DFT results

With r2SCAN+rVV10, we obtain for NbO2Br in Ama2 a calculated density of 4.91 g/cc, a decomposition energy ΔE_d (compound minus competing phases) of -11 meV atom⁻¹ and an E_coh of 5.86 eV per atom.
With r2SCAN+D4, we obtain for WMo3Te6Se2 in P-6m2 an electron effective mass of 0.46 m0.
Calculations on InTeCl in C2/m with r2SCAN+rVV10, averaged at 300 K yield an avg. m_h* of 1.15 m0.
Calculations on NaScI3 in P-6c2 with r2SCAN+rVV10 yield a formation energy per atom of -1.3 eV per atom.
Calculations on ordered Na0.5Li2.5Sn in R-3m with r2SCAN yield an average volume per atom of 19 Å^3/atom.
Calculations on KCu4P2 in Cmmm with r2SCAN+rVV10 yield a calculated density of 4.97 g/cc, a decomposition energy ΔE_d (compound minus competing phases) of 37 meV atom⁻¹, an E_coh of 3.72 eV per atom and a D(E_F) of 0.34 per eV per atom.
Calculations on NaLiAgSn in F-43m with r2SCAN yield an average volume per atom of 20 Å^3/atom.
Calculations on KSc(SO4)2 in P-3 with r2SCAN+rVV10 yield a formation energy per atom of -2.3 eV per atom.
Calculations on BiSnTe4 in P-3m1 with r2SCAN+rVV10 yield a magnetic moment of 0.0 μB/atom.
With r2SCAN+rVV10, we obtain for RbAlTe2 in I-4m2 a calculated density of 4.47 g/cc and an E_coh of 3.29 eV per atom.
Calculations on zinc-blende CdSe with r2SCAN+D4 yield a DOS effective mass of electrons m_de of 0.10 m0, a minimum interband spacing to the next-higher band over near-edge electron states of 5.00 eV, a lightest principal electron mass of 0.11 m0, an electron effective mass in the heaviest direction of 0.11 m0, a splitting between the lowest and next conduction bands at the conduction band minimum of 5.00 eV and a hole density-of-states effective mass of 2.09 m0. Experiment gives CdSe (F-43m) an electron mass of 0.119 m_e (film, doped, 10.5 nm, 4.2 K, cyclotron resonance).
Calculations on CsRb2BiO4 in Pmn21 with r2SCAN+rVV10 yield a formation energy per atom of -1.4 eV per atom.
With r2SCAN, we obtain for KScH2O in P4/mmm an ε_s of 15.
Calculations on In5Sn3 in Cmcm with r2SCAN yield an RMS Fermi velocity v_F,rms of 7.30 10⁵ m/s and a middle plasma frequency divided by the lowest of 2.8.
With PET-OMAD, we obtain for MgNb2S4 in Pm a thermal pressure coefficient at room temperature from a machine-learning potential of 2.55 MPa/K.
With r2SCAN, we obtain for Na2TlTaSe4 in Fmm2 a magnetic moment of 0.0 μB/atom.
Calculations on HfSnTe4 in Cmc21 with HSE06+D3 yield a formation energy per atom of -0.6 eV per atom.
Calculations on Ac2Hf3O9 in C2/m with r2SCAN yield an average volume per atom of 15 Å^3/atom.
With HSE06, of the electrons alone, at long wavelengths, we obtain for K2NaBF6 in Fm-3m an optical index n of 1.417 and an optical birefringence of 0.000.
With r2SCAN+rVV10, we obtain for InNbS2 in P-6m2 a hyperbolic bandwidth of 0.00 eV, a metric chroma (C*) of 8, a CIELAB L* of 72, a CIELAB a* of -2, a b* color value (+ yellow, − blue) of -8 and a lowest of the three principal plasma energies of 2.09 eV.
With vdW-DF3-opt2, we obtain for Nb2CS2 in R-3m a magnetic moment of 0.0 μB/atom.
Calculations on WRe4N in P3m1 with r2SCAN yield a formation energy per atom of -0.1 eV per atom.
With a learned potential, Reuss's bound at 300 K, on a structure that the potential relaxed and DFT didn't, we obtain for LuRhPdGe2 in I-4m2 a Reuss bulk modulus at room temperature from a machine-learning interatomic potential of 129.1 GPa.
With r2SCAN, we obtain for half-Heusler VCoGe a magnetic moment of 0.0 μB/atom.
Calculations on LiCrO2 in P4/mmm with r2SCAN+U yield a calculated density of 4.62 g/cc and a decomposition energy ΔE_d (compound minus competing phases) of 168 meV atom⁻¹.
Calculations on Ac2SnTe4Se3 in Ama2 (pair: Se Te) with PET-MAD scaled to r2SCAN+rVV10, in a cluster expansion on structures that the potential relaxed and DFT didn't (remark: or higher) yield an onset temperature of the fully disordered phase (DFT-scaled ML-potential cluster expansion) of 4000 K.
Calculations on MgIr3B in Pm-3m with time-dependent r2SCAN yield a main EELS peak energy (TDDFT) of 26.0 eV.
With r2SCAN, we obtain for Ruddlesden–Popper Li2SrNb2O7 in I4/mmm a magnetic moment of 0.0 μB/atom.
Calculations on Ga2S3 in Imm2 with r2SCAN yield a calculated density of 3.57 g/cc. Experimentally, Ga2S3 (α) has a density of 3.65 g/cm³.
With PBEsol, we obtain for YTa2H6 in I4/mmm a magnetic moment of 0.0 μB/atom.
With r2SCAN+rVV10, we obtain for Sn(SCN)2 in P-1 an electron effective mass of 1.45 m0.
With r2SCAN, we obtain for Sc2TcRu3 in P63/mmc a theoretical bandgap of 0.0 eV.